GGA-PBEsol gives Al₆Pt₄RhNi (space group I4/mmm, tetragonal) (remark: without LO-TO splitting) an ω_max(Γ) of 336 cm^-1.

MACE-MPA-0 (machine-learned potential) predicts that CuCNO (space group P6₃mc, hexagonal) has a formation energy per atom of -0.18 eV atom⁻¹.

SevenNet-0 (machine-learned potential) gives HfZrMoCu (space group P4mm) (remark: doubtful: it relaxed to a cell whose proportions differ from the given one's by over 8%) a minimum optical phonon frequency ω_min at the Γ point (imaginary modes negative) of 68.14 cm^-1.

PBEsol+DMFT gives Ni2MgSb (space group Fm-3m) a largest lasting magnetic moment of any d shell in the paramagnetic regime of 0.038 μ_B, a highest instantaneous on-site magnetic moment of the d electrons of 0.864 μ_B and a mass enhancement factor of 1.205.

r²SCAN predicts that In₄TaHf (space group P4/mmm, tetragonal) (+2% (001) biaxial strain, out-of-plane dimension fixed) (remark: without LO-TO splitting) has an ω_max(Γ) of 160 cm^-1.

PBE0 gives Zn₃BeS₄ (space group R3m, rhombohedral) (+2.4% strain along the [11̄00] axis, no transverse cell relaxation) a calculated direct band gap of 4.356 eV.

CHGNet 0.3.0 (machine-learned potential) predicts that Ga₄SrO₇ (space group C2/c, monoclinic) (+0.75% [010] uniaxial strain) has a mean atomic volume of 14.8 Å³/atom. As measured, unstrained Ga4SrO7 (C2/c) has a volume of 14.11 Å³/atom (diffraction).

rev-vdW-DF2 predicts that α-hafnium nitride bromide has a calculated direct band gap of 2.161 eV.

r²SCAN gives TlKRb₂Cl₄ (space group P2/m, monoclinic) (remark: doubtful) a hole effective mass m_h* harmonically averaged over directions of 1.982 m_e.

DD-r2SCANH predicts that SnMg₂S₃O (space group Cm, monoclinic) (+3.6% [001]/[010] shear strain) has a calculated direct band gap of 1.976 eV.

SevenNet-0 (machine-learned potential) gives HgBeGeS₄ (space group I4̄, tetragonal) (keeping the BeHgGeSe₄ lattice) (remark: without LO-TO splitting) an ω_max(Γ) of 455 cm^-1.

vdW-DF3-opt1 gives YFI₂ (space group P6₃/mmc, hexagonal) a minimum optical phonon frequency ω_min at the Γ point (imaginary modes negative) of 17.12 cm^-1.

HSE06 gives GaIr₂Hf (space group Fmmm, orthorhombic) a near-Fermi-level density of states (DOS, window half-width ≈ 0.4 eV) of 0.171 states/eV per atom.

GGA-PBEsol predicts that Al₂InNAs₂ (space group Cm, monoclinic) has a near-Fermi-level density of states (DOS, window half-width ≈ 0.2 eV) of 0.093 states/eV per atom.

HSE06 predicts that ScInCu₂O₄ (space group C2/m, monoclinic) has a calculated direct band gap of 2.741 eV.

GGA-PBEsol gives Al₁₀NbW (space group P312, trigonal) a mean atomic volume of 15.6 Å³/atom.

PBEsol+SOC gives TlRbGeCl₅Br (space group Imm2, orthorhombic) (remark: doubtful: it includes the strain energy of another functional's geometry) a formation energy per atom of -1.15 eV atom⁻¹.

PET-OMAD-S+D3(BJ) (machine-learned potential) gives HgNa₂O₂ (space group I4/mmm, tetragonal) (-1% [100] uniaxial strain) a κ_l,avg (300 K) of 7.310 W/mK, a κ_L perpendicular to c at 300 K of 6.768 W/mK, a c-axis lattice thermal conductivity at 300 K of 8.393 W/mK and a lattice thermal conductivity (κ_xx + κ_yy + κ_zz)/3 at 300 K with one isotope per element of 7.359 W/mK.

r2SCAN+rVV10 predicts that GeBi2Te4 (space group R-3m) (-1.5% uniaxial strain along [0001]) has a mean atomic volume of 32.2 Å³/atom. In experiments on unstrained GeBi2Te4 (R-3m), the volume is 29.61 Å³/atom (diffraction).

GGA-PBEsol predicts that Ge₃STe₂ (space group Cm, monoclinic) (remark: without LO-TO splitting) has an ω_max(Γ) of 223 cm^-1.

HSE06 gives Zn₄Mg₃Te₇ (space group R3m, rhombohedral) a mean atomic volume of 31.0 Å³/atom.

HSE03 predicts that MnTa₃ (space group Cmmm, orthorhombic) (keeping the W₃Mn lattice) has a calculated energy gap of 0.00 eV.

r²SCAN predicts that Pb₄CaSe₂S₃ (space group C2/m, monoclinic) has a formation energy per atom of -1.02 eV atom⁻¹.

LDA predicts that ScAsO₄ (scandium arsenate) (space group P2₁/c, monoclinic) has a hole effective mass m_h* harmonically averaged over directions of 2.001 m_e.

r2SCANh+SOC gives ordered MgSe₀.₇₅Te₀.₂₅ (space group Cm, monoclinic) (+0.5% [010] uniaxial strain) a calculated direct band gap of 3.050 eV.

GGA-PBEsol gives Ga₂Rh₃Ba (space group P6/mmm, hexagonal) a ρλ perpendicular to the c-axis of 22.45 10⁻¹⁶ Ω m², an out-of-plane (c-axis) ρλ product of 6.936 10⁻¹⁶ Ω m², a Hill-averaged Poisson ratio of 0.293, a longitudinal wave speed c_L in a polycrystal of 4.856 km/s, a transverse acoustic velocity v_T in polycrystalline form of 2.628 km/s and an elastic Debye temperature θ_D of 333.8 K.

r2SCAN+rVV10 gives Sn2Pt2S3Se5 (space group Pm) a calculated energy gap of 1.09 eV.

r²SCAN gives AlTe (aluminum monotelluride) (space group Fm3̄m, cubic) (+0.75% [001] uniaxial strain) a minimum optical phonon frequency ω_min at the Γ point (imaginary modes negative) of 102.5 cm^-1.

r²SCAN predicts that ordered Cs₁.₅Rb₀.₅Te (space group P4̄m2, tetragonal) ((001) in-plane biaxial strain of +1.5%) has a total (electronic + ionic) dielectric constant of 6.0.

CHGNet 0.3.0+D3(BJ) (machine-learned potential) gives MoSSe (space group Cm, monoclinic) ((100) in-plane biaxial strain of +1.5%) a minimum optical phonon frequency ω_min at the Γ point (imaginary modes negative) of 102.7 cm^-1.

optB88-vdW+U predicts that FePdOTe (space group P4/nmm, tetragonal) (-1.5% [110] uniaxial strain) has a calculated energy gap of 0.00 eV.

mTASK predicts that IrVGe (space group F4̄3m, cubic) has a hole effective mass m_h* harmonically averaged over directions of 0.686 m_e.